compound; symmetry; system; theory; remark; magnetic moment [μB/atom]; experiment
Co4Ni4Si3Ge; Pm; same cell size and shape as Pt4Co4Si3Ge; GGA-PBEsol; -; 0.19; -
NiCs2F4; I4/mmm; -; WC; -; 0.00; -
Sn2CoN2; I4/mmm; -; GGA-PBEsol; doubtful; 0.32; -
MoTiZrO6; Cm; -; rMS-RPBEl; -; 0.22; -
PdNi2Co; P4/mmm; -; GGA-PBEsol; -; 0.82; -
Al4PtNiCo10; Imm2; -4.5% strain applied along the [100] axis; SOGGA; -; 0.81; -
CaMnSb2; P4/nmm; +3% biaxial strain in the (001) plane, other dimensions held; HSE; -; 0.00; -
Pd3Co7; C2/m; -; optPBE-vdW; -; 1.30; -
MnFePtNi; Pmmm; -; r²SCAN; -; 0.00; -
UAsTe; P4/nmm; +1.5% isotropic strain within the (001) plane; AM05+SOC; -; 0.57; unstrained UAsTe (I4/mmm): saturation moment per atom 0.43 μB (magnetization)
NiRb3O2; P4_2/mnm; -; r²SCAN-L; -; 0.17; -
ZnCoRhTa; F-43m; +2.4% isotropic strain within the (110) plane; WC; doubtful: the smearing may have much effect on the result; 0.03; -
Fe4Ni2AlGa; P-4m2; -; r²SCAN; -; 1.30; -
Cu3SrO4; Cmmm; -; r²SCAN+rVV10; -; 0.12; -
FeCa2O3Cl; P4/nmm; -; GGA-PBEsol; -; 0.59; -
rhombohedral TbOF; -; -; GGA-PBEsol; -; 2.00; -
LaNiO2; P4/mmm; +1.6% uniaxial strain along [001]; HSE; -; 0.24; -
ZrCrSb; Pnma; -; GGA-PBEsol; -; 0.00; -
Cr3Co; Pm-3n; -0.8% uniaxial strain along [001]; HSEsol; -; 0.74; -
DyKO2; R-3m; -; GGA-PBEsol; -; 1.25; -
Fe4Pd3Ni; I4/mmm; +1.6% biaxial strain in the (001) plane; MGGAC; -; 1.76; -
Pd4Ni4PtFeTi2; P1; same cell size and shape as Mn2FePtNi4Pd4; r²SCAN; -; 0.43; -
Cd2CoV; P4/mmm; -; GGA-PBEsol; -; 0.34; -
MnCoGe; P63/mmc; -0.75% uniaxial strain along [11-20]; HISS; -; 1.50; unstrained MnCoGe (P63/mmc): net moment 0.927 μB/atom